Calculated properties

[GGA-PBEsol] rhombohedral TiRhCoGe in R3m, #160, -1.6% biaxial strain parallel to (0001): a-axis lattice constant = 4.140 Å, c-axis length = 10.42 Å, theoretical density = 9.098 g/cm3, average distance from each atom to its closest neighbor = 2.539 Å, shortest center-to-vertex distance in the Co coordination polyhedron = 2.536 Å, longest Co–X distance (X = first-shell neighbor) = 2.625 Å
[r²SCAN] trigonal Zr3VIn2C2 in P3m1, #156: a-axis lattice constant = 3.291 Å, c-axis length = 14.61 Å, theoretical density = 7.006 g/cm3, average distance from each atom to its closest neighbor = 2.435 Å
[r²SCAN] tetragonal Tl2AsBi in I-42d, #122: a-axis lattice constant = 6.607 Å, c-axis length = 13.06 Å, theoretical density = 8.071 g/cm3, average distance from each atom to its closest neighbor = 2.795 Å, shortest center-to-vertex distance in the Bi coordination polyhedron = 2.973 Å, longest Bi–X distance (X = first-shell neighbor) = 2.973 Å
[HSE] monoclinic LiLu2NbO6 in P21/c, #14, +1.6% biaxial strain parallel to (010): a-axis lattice constant = 5.339 Å, b = 5.454 Å, c-axis length = 9.585 Å, theoretical density = 7.577 g/cm3, average distance from each atom to its closest neighbor = 2.025 Å, shortest center-to-vertex distance in the Lu coordination polyhedron = 2.179 Å
[GGA-PBEsol] hexagonal FeGa2Al6 in P-62m, #189, magnetic moments in a 120° spiral: a-axis lattice constant = 6.997 Å, c-axis length = 3.268 Å, theoretical density = 4.281 g/cm3, average distance from each atom to its closest neighbor = 2.512 Å
[r2SCAN+rVV10] hexagonal MoReTe4 in P-6m2, #187: a-axis lattice constant = 3.619 Å, c-axis length = 13.82 Å, theoretical density = 8.399 g/cm3, average distance from each atom to its closest neighbor = 2.708 Å
[r²SCAN] monoclinic La2Au2Cu in C2/m, #12: a-axis lattice constant = 11.17 Å, b = 4.284 Å, c-axis length = 11.62 Å, theoretical density = 9.876 g/cm3, average distance from each atom to its closest neighbor = 2.812 Å, β angle of the conventional unit cell = 117.1 °
[r²SCAN] Pd5NiGe4 in Pm, -0.75% uniaxial strain along [100]: a-axis lattice constant = 6.510 Å, b = 3.263 Å, c-axis length = 7.329 Å, theoretical density = 9.401 g/cm3, average distance from each atom to its closest neighbor = 2.443 Å, shortest center-to-vertex distance in the Pd coordination polyhedron = 2.451 Å
[r²SCAN] layered perovskite Sr2VO4, +1.5% biaxial strain parallel to (001): a-axis lattice constant = 3.855 Å, c-axis length = 12.57 Å, theoretical density = 5.156 g/cm3, average distance from each atom to its closest neighbor = 2.101 Å, shortest center-to-vertex distance in the Sr coordination polyhedron = 2.485 Å, longest Sr–X distance (X = first-shell neighbor) = 2.730 Å [experiment: unstrained Sr2VO4 (tetragonal K2NiF4-type, I4/mmm): a = 3.835, c = 12.565 Å (ceramic, powder diffraction)]
[r2SCAN+D3(BJ)] C8H5ClN4 in P-1, at 3 GPa: a-axis lattice constant = 3.435 Å, b = 9.452 Å, c-axis length = 10.88 Å, theoretical density = 1.908 g/cm3, average distance from each atom to its closest neighbor = 1.215 Å, shortest center-to-vertex distance in the N coordination polyhedron = 1.319 Å [experiment: C8H5ClN4 (P-1): a = 3.755, b = 10.098, c = 11.314 Å (187 K, X-ray diffraction, on the paper's own axes)]
[r2SCAN+rVV10] HCl in Fm-3m, at 1.5 GPa: a-axis lattice constant = 4.466 Å, theoretical density = 2.718 g/cm3, average distance from each atom to its closest neighbor = 2.233 Å [experiment: HCl (cubic, Fm-3m) at ambient pressure: density = 1.469 g/cm³ (107 K)]
[r2SCAN+D3(BJ)] cubic nitrogen(IV) oxide in Im-3, #204: a-axis lattice constant = 7.609 Å, theoretical density = 2.081 g/cm3, average distance from each atom to its closest neighbor = 1.197 Å [experiment: a = 7.753 Å (100 K, diffraction), density = 1.979 g/cm³ (solid, 78 K)]